MgZn₂O₃ [No. 44]
functional: PBE
volume: 12.3 Å³/atom

Mn3Cu3Sn2 [Amm2]
functional: MACE-MPA-0 (machine-learned potential)
volume: 14.9 Å³/atom

AlSc2N3 [C2/m]
functional: r2SCAN
volume: 10.5 Å³/atom

ordered In₀.₂₅Ga₀.₇₅S [No. 6]
functional: PBEsol
volume: 20.7 Å³/atom

dinickel boride [No. 140]
functional: r2SCAN
volume: 8.5 Å³/atom
experiment: volume = 8.82 Å³/atom (diffraction)

CeO2 [I41/amd]
functional: MACE-MPA-0 (machine-learned potential)
volume: 18.3 Å³/atom
experiment: CeO2 (Fm-3m): volume = 13.20 Å³/atom (diffraction)

cubic caesium tin chloride [No. 221]
functional: MACE-MPA-0 (machine-learned potential)
volume: 35.6 Å³/atom
experiment: volume = 33.35 Å³/atom (diffraction)

W3GeSi5 [Fmm2]
functional: MACE-MPA-0 (machine-learned potential)
volume: 13.8 Å³/atom

Ga₂SbBi [No. 160]
functional: PET-OMat-S (machine-learned potential)
volume: 31.9 Å³/atom

La₂AlLuO₆ [No. 6]
functional: PBE
volume: 15.2 Å³/atom

Li4CaN2 [I41/amd]
functional: PBEsol
volume: 12.6 Å³/atom

Cs₂PdI₂Br₄ [No. 139]
functional: rev-vdW-DF2
volume: 35.7 Å³/atom
experiment: volume = 36.38 Å³/atom (diffraction)